DFT results

With r²SCAN, we obtain for ε-SnCu3 in #59 (under biaxial strain of +1.6% in the (001) plane, other dimensions fixed) (remark: without LO-TO splitting) a top zone-centre optical mode of 200 1/cm.

Calculations on Te (tellurium) in #152 (under uniaxial strain of -1% in the [0001] direction) with HSE (remark: without LO-TO splitting) yield a top zone-centre optical mode of 159 1/cm. In experiments on unstrained Te (crystalline tellurium, P3121), the highest zone-centre phonon is 142 cm⁻¹ (Raman scattering).

Calculations on NiSiGe in #216 with optPBE-vdW (remark: without LO-TO splitting) yield a top zone-centre optical mode of 245 1/cm.

With GGA-PBEsol, we obtain for Ge2SiC in #156 (remark: without LO-TO splitting) a top zone-centre optical mode of 725 1/cm.

With GGA-PBEsol, we obtain for Al4NbLa in #216 (remark: without LO-TO splitting) a top zone-centre optical mode of 426 1/cm.

Calculations on AuAg3Se2 in #167 with r²SCAN (remark: without LO-TO splitting) yield a top zone-centre optical mode of 231 1/cm.

With r²SCAN, we obtain for Sn2PbCaTe4 in #10 (remark: without LO-TO splitting) a top zone-centre optical mode of 167 1/cm.

Calculations on Ba2ZnSeO6 in Fm-3m (+2.4% biaxial strain in the (001) plane) with r²SCAN (remark: without LO-TO splitting) yield a top zone-centre optical mode of 641 1/cm.

With GGA-PBEsol, we obtain for Zn2Ag2Sr in #139 (remark: without LO-TO splitting) a top zone-centre optical mode of 184 1/cm.

Calculations on half-Heusler PtMgSb (biaxial ε∥ = +1%, (110) plane) with HSE12s (remark: without LO-TO splitting) yield a top zone-centre optical mode of 239 1/cm.

With GGA-PBEsol, we obtain for CaSrSbI in #160 (remark: without LO-TO splitting) a top zone-centre optical mode of 178 1/cm.

With r²SCAN, we obtain for Cd3Mg3Se5Te in #156 (under uniaxial strain of -0.8% in the [0001] direction) (remark: without LO-TO splitting) a top zone-centre optical mode of 313 1/cm.

With r²SCAN, we obtain for TiCrSi3C5 in #156 (biaxial ε∥ = +0.5%, (0001) plane) (remark: without LO-TO splitting) a top zone-centre optical mode of 825 1/cm.

With SevenNet-l3i5 (machine-learned potential), we obtain for In3B2As5 in #160 (remark: without LO-TO splitting) a top zone-centre optical mode of 638 1/cm.

Calculations on Al3Ga4NAs6 in #160 (using the Ga4Al3NP6 cell parameters) with r²SCAN (remark: without LO-TO splitting) yield a top zone-centre optical mode of 646 1/cm.

Calculations on CuScMg in #107 with PET-OMat-S (machine-learned potential) (remark: without LO-TO splitting) yield a top zone-centre optical mode of 238 1/cm.

With GGA-PBEsol, we obtain for SnHfScN in #164 (remark: without LO-TO splitting) a top zone-centre optical mode of 532 1/cm.

With GGA-PBEsol, we obtain for InPO4 (indium(III) phosphate) in #63 (using the BiPO4 cell parameters) (remark: without LO-TO splitting) a top zone-centre optical mode of 969 1/cm.

With GGA-PBEsol, we obtain for Sn4AgCo2 in #166 (remark: without LO-TO splitting) a top zone-centre optical mode of 213 1/cm.

Calculations on TiMnCoSn in F-43m with MACE-MPA-0 (machine-learned potential) (remark: without LO-TO splitting) yield a top zone-centre optical mode of 235 1/cm.

With r²SCAN, we obtain for Cd2SrO3 in #71 (using the SrZn2O3 cell parameters) (remark: without LO-TO splitting) a top zone-centre optical mode of 793 1/cm.

With GGA-PBEsol, we obtain for Ag2InYSr2Se6 in #8 (remark: without LO-TO splitting) a top zone-centre optical mode of 200 1/cm.

Calculations on BaSrAu4Ag2Zn4 in C2/m (at 3 GPa) with GGA-PBEsol (remark: without LO-TO splitting) yield a top zone-centre optical mode of 194 1/cm.

Calculations on NbAg3SeTe3 in #160 with PET-OMat-S (machine-learned potential) (remark: without LO-TO splitting) yield a top zone-centre optical mode of 285 1/cm.